Relaxed structures from a DFT study of interstitial Ag in ZnSe (F-43m)

They can include metastable forms and reference structures, such as a clean host or a free molecule. Learned potentials proposed many of the starting structures, and made any amorphous part.

A periodic cell (AgSe27Zn27, charge +1), relaxed in DD-RSH-CAM with forces of up to 0.12 eV/Å left:
55
Lattice="-8.4998 0 8.4998 0 8.4998 8.4998 -8.4998 8.4998 0" pbc="T T T"
Zn -2.814 2.812 0.01
Zn -5.676 5.676 0.008
Zn -2.814 0.01 2.817
Zn -5.662 2.841 2.839
Zn -0.009 2.813 2.816
Zn -8.492 5.676 2.825
Zn -2.838 5.664 2.84
Zn -5.678 8.491 2.823
Se -7.076 7.071 4.247
Se -9.922 9.918 4.25
Se -4.249 4.246 4.252
Zn -8.496 8.501 5.622
Zn -5.682 0.009 5.685
Zn -8.489 2.814 5.686
Zn -2.838 2.842 5.664
Zn -5.661 5.664 5.663
Zn -0.008 5.679 5.681
Zn -2.82 8.491 5.682
Zn -11.213 5.791 5.784
Zn -5.783 11.222 5.781
Se -7.074 4.239 7.079
Se -4.244 7.071 7.08
Se -12.754 9.918 7.079
Se -7.144 9.853 7.146
Se -9.92 12.749 7.08
Se -9.848 7.148 7.156
Zn -5.683 2.816 8.493
Zn -8.5 5.615 8.501
Zn -2.821 5.677 8.495
Zn -11.382 8.504 8.506
Zn -5.618 8.503 8.497
Zn -8.501 11.378 8.503
Zn -8.498 16.989 8.502
Se -7.155 7.152 9.846
Se -9.923 4.238 9.925
Se -12.754 7.07 9.925
Se -15.583 9.904 9.916
Se -9.86 9.855 9.862
Se -4.245 9.917 9.926
Se -7.076 12.749 9.924
Se -12.762 12.75 9.912
Se -9.915 15.571 9.92
Zn -5.79 5.797 11.218
Zn -11.224 11.231 11.222
Zn -8.505 8.505 11.383
Se -15.595 12.745 12.742
Se -9.922 7.072 12.757
Se -12.748 9.904 12.754
Se -7.075 9.918 12.756
Se -9.907 12.744 12.763
Ag -12.759 12.765 12.756
Se -12.749 15.592 12.75
Se -9.91 9.903 15.588
Se -12.738 12.742 15.594
Se -15.58 15.572 15.585

A periodic cell (AgSe27Zn27, net moment 1 μB), relaxed in DD-RSH-CAM with forces of up to 0.14 eV/Å left:
55
Lattice="-8.4998 0 8.4998 0 8.4998 8.4998 -8.4998 8.4998 0" pbc="T T T"
Zn -2.824 2.823 0.013
Zn -5.677 5.677 0.021
Zn -2.822 0.014 2.824
Zn -5.661 2.834 2.839
Zn -0.011 2.823 2.827
Zn -8.48 5.676 2.826
Zn -2.834 5.667 2.836
Zn -5.669 8.487 2.833
Se -9.921 9.915 4.245
Se -4.249 4.247 4.252
Se -7.079 7.077 4.251
Zn -8.503 8.5 5.629
Zn -5.676 0.015 5.679
Zn -8.489 2.824 5.675
Zn -2.838 2.835 5.662
Zn -5.666 5.667 5.667
Zn -0.019 5.677 5.679
Zn -11.252 5.751 5.75
Zn -2.83 8.489 5.67
Zn -5.765 11.249 5.765
Se -7.081 4.241 7.083
Se -9.868 7.124 7.135
Se -4.247 7.078 7.081
Se -12.754 9.917 7.081
Se -7.137 9.856 7.142
Se -9.925 12.749 7.078
Zn -8.499 0.005 8.501
Zn -5.675 2.823 8.489
Zn -8.499 5.629 8.502
Zn -2.822 5.679 8.483
Zn -11.373 8.502 8.499
Zn -5.627 8.498 8.506
Zn -8.502 11.378 8.502
Se -9.917 4.241 9.921
Se -12.751 7.076 9.922
Se -7.132 7.125 9.874
Se -15.579 9.909 9.923
Se -9.865 9.861 9.866
Se -4.243 9.915 9.922
Se -12.742 12.743 9.853
Se -7.074 12.748 9.927
Se -9.909 15.579 9.916
Zn -11.242 11.256 11.24
Zn -5.745 5.749 11.253
Zn -8.499 8.502 11.374
Se -9.855 12.745 12.747
Se -9.919 7.076 12.754
Se -12.751 9.865 12.753
Se -7.078 9.915 12.757
Se -15.645 12.744 12.758
Ag -12.755 12.741 12.757
Se -12.748 15.638 12.754
Se -9.918 9.91 15.582
Se -12.755 12.743 15.649
Se -15.585 15.578 15.589

A periodic cell (AgSe27Zn27, charge -1), relaxed in DD-RSH-CAM:
55
Lattice="-8.4998 0 8.4998 0 8.4998 8.4998 -8.4998 8.4998 0" pbc="T T T"
Zn -2.854 2.856 0.03
Zn -5.703 5.708 0.051
Zn -2.843 0.051 2.848
Zn -8.479 5.706 2.828
Zn -2.845 5.692 2.847
Zn -5.687 8.5 2.845
Zn -5.676 2.848 2.853
Zn -0.03 2.855 2.858
Se -4.263 4.268 4.265
Se -7.098 7.101 4.27
Se -9.929 9.935 4.266
Zn -5.682 0.05 5.683
Zn -2.854 2.85 5.677
Zn -8.497 2.854 5.675
Zn -11.325 5.711 5.704
Zn -5.682 5.691 5.684
Zn -0.048 5.705 5.701
Zn -8.538 8.501 5.656
Zn -2.846 8.504 5.686
Zn -5.788 11.272 5.789
Se -7.101 4.264 7.103
Se -9.916 7.089 7.113
Se -4.266 7.103 7.102
Se -12.763 9.93 7.101
Se -9.935 12.76 7.091
Se -7.157 9.855 7.164
Zn -8.512 0.048 8.513
Zn -5.676 2.851 8.495
Zn -8.511 5.662 8.52
Zn -2.824 5.706 8.48
Zn -11.373 8.499 8.494
Zn -5.654 8.498 8.542
Zn -8.516 11.385 8.517
Se -12.718 12.754 9.81
Se -9.927 4.261 9.931
Se -12.761 7.104 9.933
Se -7.101 7.084 9.928
Se -15.592 9.944 9.939
Se -9.872 9.855 9.877
Se -4.261 9.932 9.93
Se -7.09 12.76 9.938
Se -9.921 15.618 9.925
Zn -11.245 11.278 11.241
Zn -5.689 5.7 11.334
Zn -8.491 8.497 11.376
Se -9.815 12.76 12.723
Se -9.931 7.104 12.765
Se -12.765 9.831 12.763
Se -7.099 9.931 12.765
Ag -12.759 12.644 12.775
Se -15.709 12.755 12.812
Se -12.757 15.704 12.771
Se -9.937 9.945 15.592
Se -15.602 15.615 15.604
Se -12.809 12.761 15.716
